Crystal, Symmetry, System, Theory, Remark, Result, observed
rutile germanium dioxide, -, Pnnm starting model, PBEsol, -, V/N 9.8 Å³ per atom, volume 9.23 Å³/atom (diffraction)
Cd2AsCl, #156, P = 4.5 GPa, PBEsol, -, unit cell dimension a 4.521 angstrom; unit cell dimension c 5.452 angstrom; volumetric mass density 5.767 g/cc; mean nearest-neighbor separation 2.610 angstrom; shortest center-to-vertex distance in the Cl coordination polyhedron 2.610 angstrom; longest Cl–X distance (X = first-shell neighbor) 2.724 angstrom, -
NaAlTe2, #156, -, SevenNet-0 (machine-learned potential), without LO-TO splitting, highest optical phonon frequency at Γ 334 1/cm, -
MgZnNF, P-6m2, -1% biaxial strain in the (0001) plane, PBEsol, -, V/N 11.7 Å³ per atom, -